marcasite-type P₂Ru in Pnnm by vdW-DF2 → lattice constant a 5.245 Å, lattice constant b 6.085 Å, lattice constant c 3.030 Å [experimental value: a = 5.117, b = 5.891, c = 2.871 Å (diffraction, on the paper's own axes)]
AlO₃Y perovskite by RPBE → lattice constant a 5.431 Å, lattice constant b 7.505 Å, lattice constant c 5.252 Å [experimental value: a = 3.68 Å (perovskite, cubic or pseudocubic cell, on the paper's own axes)]